First-principles data

Sc2NiVO6 (R3)
functional: MACE-MPA-0 (machine-learned potential)
B_0: 177 GPa

Ru₄ZnGa₅ (P4/mmm)
functional: GGA-PBEsol
B_0: 185 GPa

V4PbC2As (P-6m2), on the lattice of V4GaC2As
functional: r²SCAN
B_0: 262 GPa

Ru3PtAl4 (R-3m)
functional: PET-OMat-S (machine-learned potential)
B_0: 196 GPa

V6WNb (P4/mmm)
functional: SevenNet-l3i5 (machine-learned potential)
B_0: 225 GPa

Sc₂O₃ (P6₃/mmc), constrained to the Ga₂O₃ lattice
functional: GGA-PBEsol
B_0: 326 GPa
lab value: unstrained Sc2O3 (Ia-3): bulk modulus 189 GPa (powder, equation of state)

Zr2MoSiC4 (P3m1)
functional: MACE-MPA-0 (machine-learned potential)
B_0: 160 GPa

Na2InAlTe4 (I-4)
functional: WC
B_0: 19 GPa

ScNbRuIn (P4mm)
functional: PET-MAD-S 1.6 (machine-learned potential)
B_0: 102 GPa

Li₂WF₆ (P312)
functional: MACE-MPA-0 (machine-learned potential)
remark: doubtful: it relaxed to a cell whose proportions differ from the given one's by over 8%
B_0: 29 GPa

1T-PdSe₂
functional: r²SCAN+D3(BJ)
B_0: 63 GPa

HfSn₄S₈Se₂ (C2/m)
functional: PET-OMat-S+D3(BJ) (machine-learned potential)
B_0: 33 GPa

benitoite-type BaSi₄O₉
functional: GGA-PBEsol
B_0: 140 GPa

ZnMnPd₆ (P4/mmm)
functional: MACE-MPA-0 (machine-learned potential)
B_0: 138 GPa

Ti3FeTe6 (R-3)
functional: PET-OMat-S (machine-learned potential)
B_0: 46 GPa

MgLi₂SiSe₄ (I4̄2m)
functional: PET-OMAD-S (machine-learned potential)
B_0: 37 GPa

BaZnCdGa2 (Imm2)
functional: HSE
B_0: 45 GPa

zeta-V₄C₃
functional: GGA-PBEsol
B_0: 276 GPa

Ru4Co2MnNi (Amm2)
functional: r²SCAN
remark: doubtful
B_0: 223 GPa

C₄H₇I₂NSe₂ (Cc)
functional: r²SCAN
B_0: 8 GPa

Ti₃Co₄Ag (R3̄m), constrained to the Ti₃Co₄Cu lattice
functional: PET-OMat-S (machine-learned potential)
B_0: 209 GPa

HfV₄Mo (Cmmm)
functional: r²SCAN
B_0: 176 GPa

InPS3 (Immm)
functional: GGA-PBEsol
B_0: 20 GPa

ordered Cd₀.₅Zn₀.₅S₀.₂₅Se₀.₇₅ (P3m1)
functional: Stillinger-Weber (force field)
B_0: 64 GPa

CaTl₂Po₄ (I4/mmm)
functional: PET-MAD-S 1.6 (machine-learned potential)
B_0: 29 GPa

Lu2OS2 (P21/c)
functional: SevenNet-0 (machine-learned potential)
B_0: 90 GPa

Cr2TaHfC4 (P2/m)
functional: r²SCAN
remark: not the ground state
B_0: 254 GPa

VRh2 (I4/mmm), on the lattice of CrRh2
functional: r²SCAN
B_0: 308 GPa

FePd₄Si₂ (R3̄m)
functional: PET-OMat-S (machine-learned potential)
B_0: 152 GPa

Mo₂Co (I4/mcm)
functional: SevenNet-0 (machine-learned potential)
B_0: 230 GPa

BaPb2Te2Se (Immm), on the lattice of SrPb2Te2Se
functional: r²SCAN
B_0: 50 GPa

MgCu2Zn3O6 (P31m)
functional: r²SCAN
B_0: 143 GPa